First-principles data

compound, symmetry, case, method, remark, result, experimental value
LaAgTe, P4/nmm, +0.75% uniaxial strain along [100], DFT-r2SCAN, -, softest optical mode frequency at q = 0 (negative if unstable) 33.63 cm-1, -
KHO, Cmc21, -, DFT-HSE06, -, calculated minimum vertical band gap 5.626 eV, -
tetragonal LaLuCu2O2Te2, "P4mm, #99", -, DFT-PBEsol, -, hole eff. mass (directional harmonic avg.) 0.347 m0; isotropic shear modulus μ (Hill approximation) 25.45 GPa; Young's modulus (Voigt–Reuss–Hill average) 69.07 GPa; elastic stiffness c11 162.6 GPa; elastic stiffness c12 47.74 GPa, -
Sb2SO6, C2/c, -, BLYP, -, calculated minimum vertical band gap 3.457 eV, -
hexagonal BaLiP, "P6_3/mmc, #194", -, DFT-HSE06, -, atomic volume 25 A^3/atom, -
MgAl2Se4, I-42m, +1.5% biaxial strain in the (001) plane, DFT-PBEsol, without LO-TO splitting, maximum zone-center phonon frequency (no LO-TO splitting) 401 cm-1, -
monoclinic Sr2GeSe4, "P2_1/m, #11", -, DFT-PBEsol, -, E_f -1.3 eV atom⁻¹, -
trigonal CsPbTlCl6, "P312, #149", -, MACE-MPA-0 (machine-learned potential), without LO-TO splitting, maximum zone-center phonon frequency (no LO-TO splitting) 257 cm-1, -
monoclinic LaAlO3, "P2_1/m, #11", -, DFT-PBEsol, -, bulk modulus K 126 GPa, "LaAlO3 (rhombohedral perovskite, R-3c): bulk modulus 177 GPa (XRD)"
Ag, -, "+2% uniaxial strain along [110], other dimensions held", DFT-r2SCAN, -, resistivity ρ at 300 K 2 μΩ cm, unstrained Ag (Fm-3m): resistivity 1.6 μΩ cm (300 K)
tetragonal Sr4SbTe2Cl, "I4/mmm, #139", -1.2% biaxial strain in the (100) plane, DFT-r2SCAN, -, c 13.21 Å; mass density 4.440 g/cc; mean nearest-neighbour (NN) spacing 3.247 Å; shortest Sr–X distance (X in the first shell) 3.223 Å; first-shell Sr bond distance (max.) 3.382 Å; lattice strain perpendicular to the (100) planes 0.326 %, -
rhombohedral ordered Cd0.2Zn0.8O, "R3m, #160", "+3% biaxial strain in the (0001) plane, other dimensions held", DFT-PBEsol, without LO-TO splitting, maximum zone-center phonon frequency (no LO-TO splitting) 523 cm-1, -
cinnabar CdTe, "P3_121, #152", -, DFT (LDA), -, atomic volume 29 A^3/atom, CdTe (F-43m): volume 34.01 Å³/atom (diffraction)
cubic Gd3ScO, "Pm-3m, #221", +2.4% biaxial strain in the (001) plane, DFT-PBEsol, not the ground state, "DOS near EF (about ±0.2 eV) 1.095 states/eV per atom; spin polarization around the Fermi energy -28.35 %; maximum atom-resolved spin moment 6.975 Bohr magnetons; total energy per atom referenced to zero strain 8.171 meV per atom; average in-plane normal stress (+ tensile, − compressive) 2.288 GPa", -
Ca2PtSe, P4/mmm, -, DFT-PBEsol, doubtful, mean electronic dielectric constant ε∞ 10.19; orientationally averaged refractive index in the long-wavelength limit 3.193, -
triclinic LuMoO4Br, "P-1, #2", +0.8% uniaxial strain along [001], PET-OMAD-S (machine-learned potential), -, atomic volume 18 A^3/atom, -
trigonal B3As2N, "P3m1, #156", -, DFT (LDA), -, calculated band gap 0.0 eV, -
trigonal BaLaAg2Zn2, "P-3m1, #164", -, DFT-PBEsol, -, bulk modulus K 46 GPa, -
cubic CuNiSb, "F-43m, #216", -, DFT-r2SCAN, -, atomic volume 16 A^3/atom, -
Nb2MnVPt4, Cmmm, -, DFT-HSE06, without LO-TO splitting, maximum zone-center phonon frequency (no LO-TO splitting) 255 cm-1, -
Ti2NbAlC2, P3m1, -, MACE-MPA-0 (machine-learned potential), -, elastic stiffness c44 104.3 GPa; Hill-averaged Poisson ratio 0.226; longitudinal acoustic velocity (polycrystalline average) 7.808 km/s; transverse sound velocity vt of the polycrystalline aggregate 4.644 km/s; elastic Debye temperature θD 650.6 K, -
tetragonal WPt3Zn2, "P4/mmm, #123", -, rev-vdW-DF2, -, atomic volume 15 A^3/atom, -
tetragonal BaLaCuO4, "I4mm, #107", +3% biaxial strain in the (001) plane, DFT-r2SCAN, without LO-TO splitting, maximum zone-center phonon frequency (no LO-TO splitting) 503 cm-1, -
D1a MoNi4, -, -, HISS, -, calculated band gap 0.0 eV, "band gap 0 eV (metallic, no gap)"
tetragonal ordered Sn0.5Si0.5S2, "I-4, #82", -, DFT-r2SCAN, without LO-TO splitting, maximum zone-center phonon frequency (no LO-TO splitting) 528 cm-1, -
tetragonal K2MoCl4Br2, "I4/mmm, #139", -, DFT-PBEsol, -, softest optical mode frequency at q = 0 (negative if unstable) -36.54 cm-1, -
CrRu2Ga, Fm-3m, -, DFT-PBEsol, -, softest optical mode frequency at q = 0 (negative if unstable) 197.8 cm-1, -
trigonal KLuSe2, "P-3m1, #164", "+2% biaxial strain in the (10-10) plane, other dimensions held", DFT-HSE06, -, calculated minimum vertical band gap 3.274 eV, -
tetragonal CaLa2Mg, "P4mm, #99", -, DFT-PBEsol, -, E_f 0.0 eV atom⁻¹, -
hexagonal Mg2PtAl, "P6_3/mmc, #194", -, DFT-PBEsol, without LO-TO splitting, maximum zone-center phonon frequency (no LO-TO splitting) 344 cm-1, -
cubic LuH2, -, -, DFT-PBEsol, -, atomic volume 10 A^3/atom, volume 10.62 Å³/atom (diffraction)
trigonal Zr6CN5, "P-3m1, #164", on the lattice of Ti6CN5, DFT-r2SCAN, -, "ρab (phonon-limited, 300 K) 7.059 μΩ cm; phonon contribution to the c-axis resistivity at 300 K 8.829 μΩ cm; EPC constant λ 0.511; electron mean free path λ (300 K) 11.24 nm", -